Task: estimate the r²SCAN result for orthorhombic ScNbNi2Si2 (space group Pmn21, orthorhombic).
Answer: cell volume per atom 13.9 Å^3/atom

Task: estimate the r2SCAN+U result for Li13Co6RuO20 (space group P1).
Answer: cell volume per atom 8.1 Å^3/atom

Q: What does r²SCAN give for ScNbO4 (space group P-1)?
A: The cell volume per atom is 11.0 Å^3/atom.

Q: What does GGA-PBE give for cubic CdMnO3 (space group Fd-3m, cubic)?
A: The cell volume per atom is 11.8 Å^3/atom.

Task: estimate the r2SCAN+rVV10 result for trigonal Gd2CICl (space group P3m1, trigonal).
Answer: cell volume per atom 25.1 Å^3/atom

Q: What does r²SCAN give for CsSeO3 (space group P21/m)?
A: The cell volume per atom is 23.8 Å^3/atom.

Task: estimate the r2SCAN+U result for tetragonal Rb2MoBr4 (space group P4/mmm, tetragonal).
Answer: cell volume per atom 39.1 Å^3/atom

Task: estimate the r²SCAN result for orthorhombic Rb2NiP2 (space group Cmcm, orthorhombic).
Answer: cell volume per atom 27.8 Å^3/atom

Task: estimate the r²SCAN result for orthorhombic HfNi (space group Pnma, orthorhombic).
Answer: cell volume per atom 16.0 Å^3/atom

Task: estimate the GGA-PBEsol result for cubic Sc2TcRu (space group Fm-3m, cubic).
Answer: cell volume per atom 16.1 Å^3/atom

Task: estimate the r²SCAN result for monoclinic TaON (tantalum oxynitride) (space group P21/m, monoclinic).
Answer: cell volume per atom 10.8 Å^3/atom
Experiment gives TaON (P21/c) a volume of 10.76 Å³/atom (diffraction).

Task: estimate the r²SCAN result for tetragonal NaMn2AsS (space group I41md, tetragonal).
Answer: cell volume per atom 21.3 Å^3/atom